First-principles data

compound; space group; case; theory; remark; result; measured
SnHf4GeSi2O16; #115; Si_Hf[0] (site 3 of 3), 24-atom cell, μi = μi(pure element); DFT (r2SCAN); doubtful: it includes the strain energy of another functional's geometry; E_f 6.5 eV; -
Sn4TeS3Se4; #156; 2D slab, 1L; DFT (r2SCAN); -; ionization potential (IP) 6.3 eV; -
CdZnO2; R3m; -; PW91; -; calculated bandgap 0.0 eV; -
face-centered cubic Co; -; -; DFT-PBE; -; "electronic DOS in a window of about ±0.4 eV centered on the Fermi energy 1.138 states/eV per atom; DOS spin polarization near EF -69.82 %; maximum local spin moment 1.670 μ_B"; Co (cubic close-packed (fcc), nanocrystalline, Fm-3m): ordered moment 1.8 μB (film, 21.6 nm, for Co, 300 K, SQUID magnetometry)
TiSnSSe3; Pm; sheet, 3 layers; r2SCAN+SOC; -; electronic DOS in a window of about ±0.2 eV centered on the Fermi energy 0.202 states/eV per atom; -
VMoS4; #187; Sb_V, sublattice concentration 1/4; DFT (LDA); -; "electronic DOS in a window of about ±0.4 eV centered on the Fermi energy 0.367 states/eV per atom; total magnetic moment per cell 0.000 μ_B; maximum local spin moment 0.000 μ_B"; -
Al3As2P; #36; -; PET-OMat-S (machine-learned potential); -; "isotropic shear modulus μ (Hill approximation) 42.17 GPa; E_VRH 105.7 GPa; highest phonon frequency at q = 0 for the cell used in the calculation 414.7 cm⁻¹; mixing enthalpy with respect to P63mc AlP and P63mc AlAs 1.163 meV atom⁻¹"; -
2H-MoTe2; -; 2D slab, 1L; HSE06@PBE; -; calculated bandgap 1.6 eV; MoTe2 (P63/mmc): optical gap 1.1 eV (monolayer, direct)